DFT results

chalcopyrite CdGeAs2, (1 1 0) face, 4.2 Å film
functional: PBEsol
ionization potential: 5.36 eV

GeTiO3 in R-3, 2D sheet, 2 layers
functional: MS2
ionization potential: 5.57 eV

rock-salt BaSe in Fm-3m, (110) surface, 11.6 Å film
functional: SCAN
ionization potential: 3.91 eV
experiment: BaSe (cubic, Fm-3m): ionisation energy = 4.7 eV (298 K, photoelectric threshold)

MgTe, (11-20) film, about 9 Å thick, with Se for the outermost Te
functional: LAK
ionization potential: 6.43 eV

1T-HfSe2 in P-3m1, sheet, 1 layer
functional: HSE06@PBE
ionization potential: 5.91 eV

ZnS in P42/mnm, (001) surface, 11.4 Å film
functional: PBE
ionization potential: 6.07 eV
experiment: ZnS (phase not stated): ionisation energy = 7.6 eV

cubic ZrCs2I6, (1 1 1) face, 6.7 Å film
functional: WC
ionization potential: 5.68 eV

gamma-InSe in R3m, 2D sheet, 1 layer
functional: LDA
ionization potential: 6.17 eV

As2Sb2SeTeS4, 2D sheet
functional: PBEsol+D3(BJ)
remark: doubtful
ionization potential: 5.26 eV

B3As2Sb in P3m1, (11-20) face, 7.0 Å film
functional: WC
ionization potential: 4.95 eV

alpha-cristobalite SiO2 in P41212, (001) surface, 8.8 Å film
functional: HSE06
ionization potential: 9.29 eV
experiment: SiO2 (amorphous): ionisation energy = 9.4 eV

GaSe in P-6m2, sheet, 1 layer
functional: r2SCAN+D3(BJ)
ionization potential: 6.15 eV
experiment: GaSe (P-6m2): ionisation energy = 5.4 eV (ultraviolet photoemission in ultrahigh vacuum)